Calculated properties

When rubidium tin bromide (RbSn2Br5) in I4/mcm, no. 140 is calculated with HSE06+D3, the volume per atom is 30.8 Å^3/atom. When C40 NbSi2 in P6222 is calculated with r²SCAN+D3, the volume per atom is 14.3 Å^3/atom. Experimentally, NbSi2 (P6222) has a volume of 14.60 Å³/atom (diffraction). We ran AM05 on magnesium chromite (MgCr2O4) in Cmcm, no. 63 and found that its volume per atom is 9.2 Å^3/atom. Experimentally, MgCr2O4 (Fd-3m) has a volume of 10.33 Å³/atom (diffraction). We ran PET-MAD (a learned potential that was trained on r²SCAN), at its own relaxed structure and not DFT's on alpha-gallium(II) telluride and found that its volume per atom is 31.6 Å^3/atom. Experimentally, GaTe (C2/m) has a volume of 29.94 Å³/atom (diffraction). When MoSi2-type OsAl2 is calculated with BLYP, the volume per atom is 14.5 Å^3/atom. We ran DFT-PBEsol on MoPt2-type VPt2 and found that its volume per atom is 14.2 Å^3/atom. Experimentally, it has a volume of 14.39 Å³/atom (diffraction). When Cs in Fm-3m is calculated with BEEF-vdW, the volume per atom is 123.0 Å^3/atom. In experiments on Cs (Im-3m), the volume is 110.45 Å³/atom (5 K, diffraction). When cubic Laves phase LuAl2 in Fd-3m, no. 227 is calculated with revPBE+D3, the volume per atom is 18.4 Å^3/atom. We ran DFT-PBE on cubic Laves phase GdPt2 and found that its volume per atom is 19.2 Å^3/atom. As measured, it has a volume of 18.54 Å³/atom (diffraction). We ran rVV10 on PbF2 in Fm-3m and found that its volume per atom is 17.8 Å^3/atom. As measured, it has a volume of 17.38 Å³/atom (diffraction). We ran HSEsol on potassium trimolybdate (K2Mo3O10) in C2/c, no. 15 and found that its volume per atom is 16.2 Å^3/atom. In experiments on it, the volume is 16.02 Å³/atom (diffraction). We ran SCAN on Sc3CrO6 in R-3 and found that its volume per atom is 11.3 Å^3/atom. We ran BEEF-vdW on B19 TiPt in Pmma, no. 51 and found that its volume per atom is 15.8 Å^3/atom. Measurements on TiPt (Pm-3m) find a volume of 16.26 Å³/atom (diffraction). When silver gallium telluride (AgGaTe2) in I-42d, no. 122 is calculated with BLYP, the volume per atom is 34.1 Å^3/atom. Experiment gives it a volume of 29.51 Å³/atom (diffraction). We ran r²SCAN-L on Fe2P-type Pd2Ge and found that its volume per atom is 15.4 Å^3/atom. When C14 HfAl2 is calculated with r²SCAN+rVV10, the volume per atom is 17.0 Å^3/atom. When Tl3AsSe3 in R3m is calculated with revPBE (remark: it relaxed far from the starting structure), the volume per atom is 36.8 Å^3/atom. As measured, Tl3AsSe3 (R3m) has a volume of 28.50 Å³/atom (diffraction). When the Ho-Pt compound HoPt3 in Pm-3m, no. 221 is calculated with DFT-HSE06, the volume per atom is 16.8 Å^3/atom. Experimentally, it has a volume of 16.71 Å³/atom (diffraction). We ran rev-vdW-DF2 on Heusler Ru2TiSn in Fm-3m, no. 225 and found that its volume per atom is 15.3 Å^3/atom. When tetragonal KN3 in I4/mcm is calculated with r²SCAN+D4, the volume per atom is 16.1 Å^3/atom. As measured, it has a volume of 16.62 Å³/atom (diffraction). When B1 chromium mononitride is calculated with PBE+U, the volume per atom is 9.3 Å^3/atom. When it is measured, the volume is 8.92 Å³/atom (diffraction). We ran DFT-HSE06 on yttrium silicide (Y5Si3) in P63/mcm, no. 193 and found that its volume per atom is 24.6 Å^3/atom. We ran LAK on L12 Cu3Au in Pm-3m and found that its volume per atom is 13.9 Å^3/atom. In the lab, it shows a volume of 13.08 Å³/atom (diffraction). We ran BLYP on α-molybdenum(VI) oxide in Pnma, no. 62 (remark: it relaxed far from the starting structure) and found that its volume per atom is 20.7 Å^3/atom. Measurements on MoO3 (Pnma) find a volume of 12.69 Å³/atom (diffraction). We ran HSEsol on titanium trisulfide (TiS3) in P21/m, no. 11 and found that its volume per atom is 18.3 Å^3/atom. Measurements on it find a volume of 18.12 Å³/atom (293 K, diffraction). When L21 Ni2HfGa is calculated with vdW-DF-cx, the volume per atom is 13.6 Å^3/atom. Experimentally, it has a volume of 13.81 Å³/atom (diffraction). When monoclinic copper(II) oxide in C2/c, no. 15 is calculated with MS2, the volume per atom is 10.8 Å^3/atom. Measurements on it find a volume of 10.13 Å³/atom (diffraction). We ran r²SCAN0 on tantalum trichloride (TaCl3) in C2/m, no. 12 and found that its volume per atom is 24.4 Å^3/atom. Experiment gives TaCl3 (Fd-3m) a volume of 41.17 Å³/atom (diffraction). We ran vdW-DF-cx on Rb2CuVS4 in Fddd and found that its volume per atom is 25.8 Å^3/atom. When it is measured, the volume is 26.55 Å³/atom (293 K, diffraction). When tin niobate (SnNb2O6) in C2/c, no. 15 is calculated with vdW-DF3-opt2, the volume per atom is 13.0 Å^3/atom. When SnNb2O6 (C2/c) is measured, the volume is 12.87 Å³/atom (diffraction). When tetragonal AIS is calculated with rev-vdW-DF2, the volume per atom is 24.7 Å^3/atom. Experimentally, it has a volume of 24.16 Å³/atom (diffraction). When the Y-Cu compound YCu in Pm-3m, no. 221 is calculated with r²SCAN+rVV10, the volume per atom is 20.5 Å^3/atom.